First-principles data

Compound; Symmetry; System; Functional; Remark; Result; expt.
trigonal BaO2Zn; P3121, No. 152; -; rigid-ion Morse (force field); -; volume 17.1 Å³ per atom; volume = 17.00 Å³/atom (diffraction)
AgCuF4; P21/c; -; PET-MAD-S 1.6+D3(BJ) (machine-learned potential); without LO-TO splitting; top optical phonon 609 cm⁻¹; -
zincblende GaN; F-43m, No. 216; (110) face, thickness t = 9.5 Å; r2SCAN; -; surface energy 2.02 J/m²; -
In3P2As; I-4m2; (100) surface, 6.4 Å film; HSE06@PBE; -; calculated smallest direct gap 1.568 eV; -
InAlSb2; R3m; (11-20) surface, 4.5 Å film; MS2; doubtful: it includes the strain energy of another functional's geometry; surface energy 0.47 J/m²; -
tetragonal CNTiZr; P4mm, No. 99; C-site Cl (next to 5 Ti and 1 Zr), 1 in every 8 substituted; LDA; -; density of states within about 0.4 eV of the Fermi level 0.337 states/eV per atom; -
OSn; -; neutral missing Sn atom in a sheet, calculated in a cell of 36 atoms; PBE; -; work function 5.12 eV; -
InPb; -; (010) film, about 10 Å thick ({110} on the underlying cubic axes), with Sn for the outermost In; PBEsol; -; work function 3.86 eV; -
Ba2LaCu2TaO8; P4/mmm; neutral Cu vacancy, 28-atom cell; r2SCAN; -; density of states within about 0.4 eV of the Fermi level 0.239 states/eV per atom; -
orthorhombic GeO4Zr; Cmmm, No. 65; -; MACE-MPA-0 (machine-learned potential); -; volume 11.5 Å³ per atom; GeO4Zr (I41/a): volume = 10.41 Å³/atom (diffraction)
rutile F2Mn; -; Mn-site Fe, 1 in every 8 substituted; HSE06; -; "calculated gap between filled and empty levels 3.589 eV; net spin moment of the cell 1 μB; largest spin moment on one atom 4.642 μB"; -
tetragonal MoSi4W; P4/mmm, No. 123; (110) face, thickness t = 4.6 Å; PBE; -; "mean distance to the nearest neighbour 2.538 Å; distance between the film's outermost nuclei 2.641 Å; shortest distance between two atoms 2.518 Å"; -
orthorhombic As2In3P; Cmc21, No. 36; -; GFN1-xTB (tight binding); -; volume 27.5 Å³ per atom; -
hexagonal MoO4W; P-6m2, No. 187; O-site Cl (next to 3 W), Cl doping level: 6.25%; PBE+D3(BJ); -; "calculated widest gap near the Fermi level 0.583 eV; calculated gap between filled and empty levels 0.000 eV"; -
cubic Ba2O6SnZr; Fm-3m, No. 225; -; optB88-vdW; doubtful; bulk modulus 153 GPa; -
α-Ga2O3; -; (0001) face, thickness t = 6.7 Å; HSE06@PBE; -; calculated band gap 4.93 eV; bulk Ga2O3 (α, corundum, R-3c): band gap = 5.1 eV
orthorhombic ORb; Immm, No. 71; (100) face, thickness t = 10.4 Å; PBEsol; -; electron affinity 1.03 eV; -
Cs2CdClF3; Immm; -; SevenNet-l3i5 (machine-learned potential); -; energy of formation -2.28 eV per atom; -
B3 AlSb; -; -; rSCAN; doubtful: it includes the strain energy of another functional's geometry; energy of formation -0.27 eV per atom; formation enthalpy = -50.4 kJ/mol (zincblende, 298.15 K)
high-temperature tetragonal NbO5P; -; -; PBE; -; energy of formation -2.51 eV per atom; -
tetragonal Ag3In; I4/mmm, No. 139; (100) face, thickness t = 6.3 Å; PBE; -; surface energy 0.75 J/m²; -
tetragonal OSeTh; P4/nmm, No. 129; (100) face, thickness t = 8.0 Å; HSE06; -; calculated band gap 2.66 eV; bulk OSeTh (P4/nmm): band gap = 1.65 eV (single crystal, single-crystal optical absorption)
α-quartz GeO2; -; (0001) face, thickness t = 5.7 Å; optB88-vdW; -; electron affinity 6.42 eV; -
monoclinic Cd2HgS5Zn2; Cm, No. 8; -; PBEsol; -; volume 22.9 Å³ per atom; -